| crystal | symmetry | case | method | remark | result | observed |
|---|---|---|---|---|---|---|
| orthorhombic RbAuO4H4 | Amm2 | - | r2SCAN meta-GGA | - | formation energy -1.02 eV per atom | - |
| tetragonal Be3Si3B2As8 | P-4 | - | r²SCAN+rVV10 | - | density 4.36 g/cm³; energy above competing phases 71 meV/atom; cohesive energy 4.13 eV/atom | - |
| cubic OsRuTi2 | Fm-3m | - | r2SCAN meta-GGA | - | volume 14.5 Å³ per atom | - |
| monoclinic Ba3PO2N2H | C2/c | (111) facet | G₀W₀@r²SCAN, with the vacuum from r²SCAN | about 1.7 eV more on a face of like energy | ionisation energy by G0W0 2.93 eV; electron affinity by G0W0 -1.33 eV | - |
| tetragonal Cu4Ru2Ba2As3P2 | I4/mmm | - | r2SCAN meta-GGA | - | density 6.76 g/cm³; cohesive energy 4.31 eV/atom; states at Fermi level 0.516 per eV per atom | - |
| orthorhombic Sn3Pd5RuLa3Ca3 | Amm2 | - | r2SCAN meta-GGA | - | formation energy -0.74 eV per atom | - |
| rhombohedral Zn4Ir3Os5WTa3 | R3m | - | r2SCAN meta-GGA | - | net magnetic moment 0.00 μB per atom | - |
| orthorhombic W3ZrSr2Ba2O6N6 | Amm2 | - | HSE06 hybrid DFT | - | calculated least direct gap 3.34 eV; calculated band gap with spin-orbit coupling 1.75 eV | - |
| cubic triiron silicide (Fe3Si) | Pm-3m | (221) facet | r2SCAN meta-GGA | - | work function 4.36 eV | - |
| tetragonal RuLaBaGeO | P4/nmm | - | r2SCAN meta-GGA | - | bulk modulus 73 GPa | - |
| tetragonal PdIr5RhMn5Cr | P4/mmm | - | r2SCAN meta-GGA | - | net magnetic moment 0.03 μB per atom | - |
| orthorhombic Rh2Ni3 | Immm | (110) facet | r2SCAN meta-GGA | - | surface energy 1.98 J/m² | - |
| trigonal Zr8C7Sb2 | P-3m1 | - | r2SCAN meta-GGA | - | formation energy -0.92 eV per atom | - |
| Ta5B6 | Cmmm | (131) surface | RPBE | - | adsorption energy of CO by RPBE -1.38 eV | - |
| rhombohedral Ta4Ti3Mg2N9 | R-3m | - | r2SCAN meta-GGA | - | largest atomic moment 0.42 μB; magnetisation 0.03 T; size of the spin polarisation at Fermi level 16 %; lead of parallel spins over the best other order -6 meV per magnetic atom | - |
| monoclinic La23TcO47S | Pm | - | r2SCAN meta-GGA | - | volume 15.6 Å³ per atom | - |
| rhombohedral IrScBi12Y2O24 | R-3 | - | HSE06 hybrid DFT | - | calculated band gap 2.97 eV | - |
| Cr2FeC2 | Cmcm | - | r2SCAN meta-GGA | - | volume 9.0 Å³ per atom | - |
| orthorhombic IrRu2W | Cmcm | (010) facet | r2SCAN meta-GGA | - | surface energy 3.08 J/m² | - |
| cubic IrSbTe | P2_13 | - | r²SCAN+rVV10 | - | formation energy -0.48 eV per atom | - |
| Hg3ZnSe4 | I-42m | - | r²SCAN+rVV10 | - | volume 27.2 Å³ per atom | - |
| tetragonal AlLiGeSiN4 | I-4 | - | r2SCAN meta-GGA | - | formation energy -1.05 eV per atom | - |
| tetragonal AlRu2Si2 | P4/mmm | (102) facet | r2SCAN meta-GGA | - | surface energy 2.07 J/m² | - |
| tetragonal Zn6Pd4Rh4Te | P4mm | - | HSE06 hybrid DFT | - | calculated band gap 0.00 eV | - |
| L12 Pd3Fe | Pm-3m | - | r2SCAN meta-GGA | - | shear modulus 72 GPa; Young's modulus 192 GPa | - |
| trigonal divanadium pentoxide (V2O5) | P-3m1 | - | r2SCAN meta-GGA | - | formation energy -2.42 eV per atom | V2O5 (orthorhombic, Pmmn): formation enthalpy -1551 kJ/mol (298 K) |
| Pd6SiAs | Pmc21 | (110) surface | r2SCAN meta-GGA | - | surface energy 1.29 J/m² | - |
| tetragonal SnIn2MgN4 | I-4 | (100) facet | r²SCAN+rVV10 | - | ionization potential 4.38 eV | - |
| hexagonal ZrMgAs2 | P6_3mc | compare: mixture | DFT-LDA | - | volume in LDA 19.79 Å³ per atom; formation energy in LDA -0.873 eV per atom | - |
| cubic HgLi2Cl4 | Fd-3m | (100) facet | r²SCAN+rVV10 | about 0.5 eV more on a face of like energy | semilocal ionisation energy 7.63 eV; semilocal electron affinity 4.76 eV | - |
| monoclinic trisilicon tetranitride (Si3N4) | C2/m | - | r2SCAN meta-GGA | - | volume 10.9 Å³ per atom | Si3N4 (P63/m): volume 10.40 Å³/atom (295 K, diffraction) |
| rhombohedral Sn3Ir8Ti13O4 | R-3m | - | r2SCAN meta-GGA | - | net magnetic moment 0.00 μB per atom | - |